DFT results

Within PET-OMat-S (machine-learned potential), rhombohedral CsPt2Se3 in #166 is found to have an average lattice thermal conductivity at 300 K of 1.420 W/m-K, a κ_lat ⊥ c at 300 K of 1.998 W/m-K, a lattice thermal conductivity κL along c at 300 K of 0.265 W/m-K and an average lattice thermal conductivity of the isotopically pure crystal at 300 K of 1.474 W/m-K.

monoclinic ordered SrLaAgSe1.5S1.5 in #8 was studied in HSE06, where its calculated band-gap energy equals 2.1 eV.

Within PBEsol+SOC, orthorhombic LiY2O3H in #71 is found to have a hole conductivity effective mass (directional harmonic mean) of 0.757 m₀.

Within LDA, fcc Pb is found to have an atomic volume of 29 Å3/atom. In the lab, Pb (Fm-3m) shows a volume of 30.33 Å³/atom (diffraction).